{"compound": "SnNi6Sr2", "space_group": "C2/m", "system": "-0.5% uniaxial strain along [100]", "method": "DFT-r2SCAN", "cell volume per atom [Å³ per atom]": 17}
{"compound": "NiAgBa2Sb2", "space_group": "P-6m2", "method": "DFT-PBEsol", "theoretical electronic band gap [eV]": 0.0}
{"compound": "AlCu3Pt4", "space_group": "I4/mmm", "method": "AM05", "theoretical electronic band gap [eV]": 0.0}
{"compound": "Ni3Co4Pt3", "space_group": "P3m1", "method": "DFT (LDA)", "average DOS within approximately ±0.2 eV of the Fermi level [states/eV per atom]": 1.209, "spin polarisation of the electronic states near the Fermi level [%]": -68.38, "largest local magnetic moment (spin contribution) [μ_B]": 1.785}
{"compound": "PtFeBa2O6", "space_group": "Fm-3m", "method": "SevenNet-0 (machine-learned potential)", "remark": "without LO-TO splitting", "top zone-centre optical mode [cm^-1]": 620}
{"compound": "AlGa6As6Sb", "space_group": "R3m", "method": "rSCAN", "remark": "doubtful: it includes the strain energy of another functional's geometry", "formation energy from the elements [eV atom⁻¹]": -0.4}
{"compound": "Sn2CdPb5Te8", "space_group": "Cm", "method": "PET-OMat-S (machine-learned potential)", "lowest zone-center optical phonon frequency (negative if imaginary) [cm^-1]": 10.83}
{"compound": "europium(III) oxyiodide", "space_group": "P4/nmm", "method": "rev-vdW-DF2", "total magnetic moment per atom [Bohr magnetons per atom]": 2.0}
{"compound": "AgPd4La", "space_group": "F-43m", "method": "PBEsol+DMFT", "theoretical electronic band gap [eV]": 0.0}
{"compound": "Rb2GeBr2I2", "space_group": "I4/mmm", "method": "WC", "c44 [GPa]": -0.87}
{"compound": "manganese silicide", "space_group": "P2_13", "system": "on the lattice of WSi", "method": "MACE-MPA-0 (machine-learned potential)", "Hill-averaged shear modulus GH [GPa]": 63.77, "Young's modulus (Voigt–Reuss–Hill average) [GPa]": 108.7, "c11 [GPa]": 99.92, "c12 [GPa]": -8.00, "c44 [GPa]": 71.30, "isotropic Poisson ratio (VRH)": -0.148}
{"compound": "hexagonal lanthanum oxysulphide", "system": "-1% uniaxial strain along [1-100]", "method": "DFT-r2SCAN", "cell parameter a [Å]": 4.027, "c lattice constant [Å]": 6.975, "density [g cm⁻³]": 5.755, "average nearest-neighbour interatomic distance [Å]": 2.537, "shortest bond length from La to its first coordination sphere [Å]": 2.412, "maximum first-shell bond length around lanthanum [Å]": 2.423, "experimental value": "La2O2S (A-type rare earth oxide, P-3m1): a = 4.051, c = 6.943 Å; unstrained La2O2S (P-3m1): density 5.77 g/cm³"}
{"compound": "CO2-III", "space_group": "Cmce", "method": "DFT (LDA)", "hole effective mass (harmonic mean over directions) [m₀]": 2.346}
{"compound": "IrCoTa", "space_group": "Cmmm", "method": "MACE-MPA-0 (machine-learned potential)", "cell volume per atom [Å³ per atom]": 14}
{"compound": "CP2OSe2", "space_group": "P2_12_12_1", "method": "PBEsol+D3", "remark": "doubtful: it includes the strain energy of another functional's geometry", "formation energy from the elements [eV atom⁻¹]": 0.7}
{"compound": "Sc3Ti3FeBiSb", "space_group": "P-62m", "method": "DFT-r2SCAN", "cell volume per atom [Å³ per atom]": 21}
{"compound": "wurtzite-stannite CZSiS", "system": "+1.5% uniaxial strain along [001]", "method": "MACE-MPA-0 (machine-learned potential)", "cell volume per atom [Å³ per atom]": 19, "experimental value": "unstrained Cu2ZnSiS4 (Pmn21): volume 18.26 Å³/atom (296 K, diffraction)"}
{"compound": "AuRbF6", "space_group": "R-3", "system": "+1% biaxial strain in the (0001) plane", "method": "DFT-HSE06", "remark": "doubtful: two programs disagree under PBEsol", "average nearest-neighbour interatomic distance [Å]": 2.050}
{"compound": "CoCu3Al6", "space_group": "P3m1", "method": "PET-OMat-S (machine-learned potential)", "Hill-averaged shear modulus GH [GPa]": 67.51, "Young's modulus (Voigt–Reuss–Hill average) [GPa]": 168.6, "c11 [GPa]": 199.7, "c12 [GPa]": 80.27, "c13 [GPa]": 48.48, "c33 [GPa]": 252.6}
{"compound": "Sn2CaS3", "space_group": "P-3m1", "system": "at 1.5 GPa", "method": "PBEsol+D3(BJ)", "cell volume per atom [Å³ per atom]": 22}
{"compound": "Hf4CN", "space_group": "Cmmm", "method": "DFT-HSE06", "theoretical electronic band gap [eV]": 0.0}
{"compound": "PdPt6", "space_group": "C2/m", "method": "DFT-PBEsol", "formation energy from the elements [eV atom⁻¹]": 0.0}
{"compound": "PbHgS2", "space_group": "P21/m", "method": "DFT-HSE06", "theoretical electronic band gap [eV]": 1.2}
{"compound": "C9H5N", "space_group": "P-1", "system": "+1.5% biaxial strain in the (001) plane", "method": "LC-ωPBE", "theoretical electronic band gap [eV]": 9.1}
{"compound": "LuY2Mg3N3O3", "space_group": "C2/m", "method": "DFT-PBEsol", "B0 [GPa]": 160}
{"compound": "Sn2Mg4STe5", "space_group": "P3m1", "method": "TM", "average DOS within approximately ±0.4 eV of the Fermi level [states/eV per atom]": 0.050}
{"compound": "Au4Pt4Zr", "space_group": "I4/mmm", "method": "PET-OMat-S (machine-learned potential)", "c44 [GPa]": 58.72, "isotropic Poisson ratio (VRH)": 0.387, "isotropic aggregate VP [km s⁻¹]": 3.677, "polycrystalline transverse sound velocity [km s⁻¹]": 1.578, "Debye temperature from elastic constants [K]": 206.5}
{"compound": "MgCaRb2As2", "space_group": "P-4m2", "method": "DFT-PBEsol", "lowest zone-center optical phonon frequency (negative if imaginary) [cm^-1]": 62.86}
{"compound": "PdCo5", "space_group": "P-3m1", "method": "N12", "cell volume per atom [Å³ per atom]": 11}
{"compound": "Nb2MoIrO8", "space_group": "Imm2", "method": "DFT-r2SCAN", "average DOS within approximately ±0.4 eV of the Fermi level [states/eV per atom]": 0.169, "spin polarisation of the electronic states near the Fermi level [%]": 48.00, "largest local magnetic moment (spin contribution) [μ_B]": 0.810}
{"compound": "C4O2Te4", "space_group": "P2_1/c", "method": "SCAN", "remark": "doubtful: it includes the strain energy of another functional's geometry", "formation energy from the elements [eV atom⁻¹]": 0.2}
{"compound": "SbIn3S4Te2", "space_group": "Cm", "system": "-0.8% uniaxial strain along [001]", "method": "DFT-PBEsol", "cell volume per atom [Å³ per atom]": 31}